r2SCAN predicts that NaNpF5 (space group C2/c) has a volume of 18.1 Å³ per atom.
r2SCAN+rVV10 gives scandium tin telluride (Sc4SnTe3) (space group I4/mmm) a volume of 25.2 Å³ per atom.
r2SCAN predicts that RbEu(SeO4)2 (space group C2/m) has a volume of 18.6 Å³ per atom.
r2SCAN gives La6IrPd2 (space group P21/c) a volume of 31.7 Å³ per atom.
In the lab, Fe3Al2Si3O12 (Ia-3d) shows a volume of 9.57 Å³/atom (293 K, diffraction). r2SCAN+U predicts that Fe3Al2Si3O12 (space group Cc) has a volume of 9.6 Å³ per atom.
r2SCAN gives BaNb2As2 (space group I4/mmm) a volume of 23.6 Å³ per atom.
r2SCAN gives intermetallic MgPdAl (space group Pnma) a volume of 16.6 Å³ per atom.
r2SCAN gives yttrium manganese zinc carbide (Y2MnZnC) (space group P4/mmm) a volume of 19.1 Å³ per atom.
r2SCAN+U predicts that Ni2ZrSnO6 (space group R3) has a volume of 11.2 Å³ per atom.
Experiment gives Na4Ti5O12 (P3) a volume of 11.15 Å³/atom (295 K, diffraction). r2SCAN predicts that sodium titanium oxide (Na4Ti5O12) (space group C2/m) has a volume of 11.6 Å³ per atom.
r2SCAN gives Cu2NiS3 (space group Imm2) a volume of 16.9 Å³ per atom.
r2SCAN gives Li2EuGeO4 (space group I-42m) a volume of 11.7 Å³ per atom.